Calculated properties

HSE06 run on hexagonal Al (space group P6/mmm) finished: atomic volume = 17.0 Å3/atom; vs expt.: Al (Fm-3m): volume = 16.41 Å³/atom (diffraction)
HISS run on MgBeZnSe3 (space group P3m1), +3.6% shear strain between [1-100] and [0001] finished: calculated E_g^dir = 3.644 eV
r2SCAN+D4 run on tetragonal ZnAg2Cl4 (space group I-4) finished: atomic volume = 24.6 Å3/atom
PBEsol run on tetragonal BiCu3Te4 (space group I4/mmm) finished: electronic density of states near the Fermi level (within about 0.2 eV) = 0.550 states/eV per atom, Hill shear modulus = 24.10 GPa, E_VRH = 64.76 GPa, C11 = 114.4 GPa, C12 = 43.76 GPa, C13 = 37.28 GPa
LDA run on monoclinic Sn5PbS6 (space group C2/m) (remark: doubtful: it includes the strain energy of another functional's geometry) finished: E_f = -0.54 eV atom⁻¹
r²SCAN run on orthorhombic Al3BP3As (space group Pmm2), +0.5% biaxial strain in the (001) plane finished: softest optical mode frequency at q = 0 (negative if unstable) = 101.8 cm^-1, average lattice thermal conductivity at 300 K = 32.36 W/mK, directionally averaged lattice thermal conductivity at 300 K without isotope scattering = 32.47 W/mK
DD-r2SCANH run on β-Ga2Se3 (space group Cc) finished: calculated E_gap = 2.43 eV; vs expt.: band gap = 2.28 eV (optical absorption edge)
PBEsol+DMFT run on tetragonal MnHf2 (space group I4/mmm) finished: calculated E_gap = 0.00 eV
r²SCAN run on Sc2CoIn (space group P4/mmm), -1% biaxial strain in the (100) plane finished: electronic density of states near the Fermi level (within about 0.2 eV) = 0.421 states/eV per atom, average electron speed at the Fermi level = 4.705 10⁵ m/s, DOS spin polarization near E_F = -0.93 %, maximum atom-resolved spin moment = 1.546 Bohr magnetons, strain-induced change in total energy = 1.964 meV per atom, average in-plane normal stress (+ tensile, − compressive) = -1.706 GPa
HSE06 run on tetragonal Cu2Pd (space group I4/mmm) finished: calculated E_gap = 0.00 eV
HISS run on YCa2SbO6 (space group R3) finished: calculated E_gap = 6.64 eV
HSE06 run on tetragonal SnBaN2 (space group P4/nmm) finished: atomic volume = 17.7 Å3/atom